β-Mn-type Mo3Al2C: theory against experiment

Band gap
- lab: 0 eV (β-Mn type, a metal, no gap)
- calculated, TM: 0.00 eV
- calculated, r2SCAN+SOC: 0.00 eV
- calculated, SG4: 0.00 eV
- calculated, rMS-RPBEl: 0.00 eV
- calculated, revTPSS: 0.00 eV
- calculated, PBEsol: 0.00 eV
- calculated, HSE06: 0.00 eV
- calculated, r2SCAN+rVV10: 0.00 eV
- calculated, LDA: 0.00 eV
- calculated, PBEsol+DMFT: 0.00 eV
- calculated, r2SCAN: 0.00 eV

Lattice constant a
- lab: 6.862 Å (β-Mn type, polycrystal, synthesized at 4 GPa, measured at ambient pressure, powder XRD)
- lab: 6.865 Å (β-Mn type, cubic, nominal composition)
- lab: 6.863 Å (polycrystal, X-ray Rietveld refinement)
- lab: 6.868 Å (beta-Mn type cubic, single crystal, 298 K, single-crystal X-ray diffraction)
- calculated, PBEsol: 6.821 Å
- calculated, r2SCAN: 6.857 Å

Debye temperature
- lab: 338 K (from the low-temperature heat capacity, on a polycrystal)
- calculated, r2SCAN: 495 K

Bulk modulus
- lab: 222 GPa (give or take 15, at 293 K, by x-ray diffraction under pressure, on a polycrystal)
- lab: 221 GPa (β-Mn type, polycrystal, 298 K, Birch equation of state fit, high-pressure XRD)
- lab: 208.3 GPa (293 K, synchrotron powder XRD in a diamond anvil cell)
- calculated, LDA: 245 GPa
- calculated, r2SCAN+rVV10: 237 GPa
- calculated, r2SCAN: 232 GPa
- calculated, PBEsol: 235 GPa